We ran r²SCAN+D3(BJ) on Ga4Al3N5AsP (Cm) and found that its electronic density of states near the Fermi level (within about 0.4 eV) is 0.052 states/eV per atom.

When B2 PtAl (Pm-3m) is calculated with optB88-vdW, the electronic density of states near the Fermi level (within about 0.2 eV) is 0.342 states/eV per atom and the avg. Fermi velocity vF is 9.397 10⁵ m/s.

We ran HSE06 on Pd5Sn (C2/m) and found that its lowest zone-center optical phonon frequency (negative if imaginary) is 76.75 cm-1.

When Zr2PSe2 (C2/m) is calculated with vdW-DF3-opt1, the average volume per atom is 21.8 A^3/atom.

We ran HSE06 on Ta5W4 (P-3m1) and found that its average volume per atom is 16.9 A^3/atom.

When GaAl₃BAs₅ (R3m) (+1.5% biaxial strain in the (0001) plane) is calculated with r2SCAN (remark: without LO-TO splitting), the ω_max(Γ) is 629 cm-1.

When ordered Sn₀.₁Si₀.₄Ge₀.₅ (Imm2) is calculated with PET-MAD-S 1.6 (machine-learned potential), the compression modulus is 72 GPa.

We ran PBEsol on Ag₂Se (Cmcm) and found that its average volume per atom is 21.6 A^3/atom. In the lab, Ag2Se (P212121) shows a volume of 19.80 Å³/atom (diffraction).

We ran r2SCAN on Al₄NP₃ (Cm) and found that its average volume per atom is 17.5 A^3/atom.

We ran HSE06 on AgScGeS₄ (I-4) and found that its ΔHf is -0.90 eV atom⁻¹.

When EuC₂ (I4/mmm) is calculated with HSE06, the average volume per atom is 18.3 A^3/atom. Experimentally, EuC2 (C2/c) has a volume of 18.70 Å³/atom (298 K, diffraction).

We ran r²SCAN+SOC on Ba₂Au₂Sn (Immm) (+3% biaxial strain in the (100) plane) (remark: doubtful) and found that its strain-induced change in total energy is 10.39 meV per atom.

We ran SCAN on Cu2Al2SeSTe2 (C2) and found that its calculated energy gap is 1.11 eV.

We ran r²SCAN0 on AcAlF₆ (R-3m) (at 8 GPa) and found that its calculated Eg (direct) is 11.74 eV.

We ran r2SCAN on ScTi₂Si₂ (P4/mbm) and found that its ΔHf is -0.72 eV atom⁻¹.

We ran SevenNet-0+D3(BJ) (machine-learned potential) on ordered KLaS₀.₅Se₁.₅ (P3m1) and found that its lowest zone-center optical phonon frequency (negative if imaginary) is 32.77 cm-1.